Simulation summary

alpha-NaVO3 (space group C2/c) was studied in DFT-PBEsol, where its average volume per atom equals 14.1 Å^3/atom. In experiments on NaVO3 (Cc), the volume is 13.74 Å³/atom (diffraction). MoPt2 (space group Immm) was studied in MEAM (force field), where its average volume per atom equals 14.9 Å^3/atom. Experimentally, it has a volume of 14.77 Å³/atom (diffraction). Within PET-OMat-S+D3(BJ) (machine-learned potential), Bi4AsTe2Se2Br (space group Cm) is found to have an average volume per atom of 30.6 Å^3/atom. sudburyite (palladium antimonide) was studied in SevenNet-0 (machine-learned potential), where its average volume per atom equals 21.1 Å^3/atom. Experiment gives it a volume of 20.10 Å³/atom (diffraction). SnO (tin monoxide) (space group Pmn21, no. 31) was studied in PBE+D3(BJ), where its average volume per atom equals 18.6 Å^3/atom. In the lab, SnO (P4/nmm) shows a volume of 17.48 Å³/atom (diffraction). V3Ga (vanadium-gallium) (space group Cmmm, no. 65) was studied in DFT-PBE, where its average volume per atom equals 13.9 Å^3/atom. SnTiSr2O6 (space group Fm-3m, no. 225) was studied in PET-MAD-S 1.6 (machine-learned potential), where its average volume per atom equals 12.7 Å^3/atom. delafossite YCuO2 (space group R-3m) was studied in DFT (LDA), where its average volume per atom equals 14.7 Å^3/atom.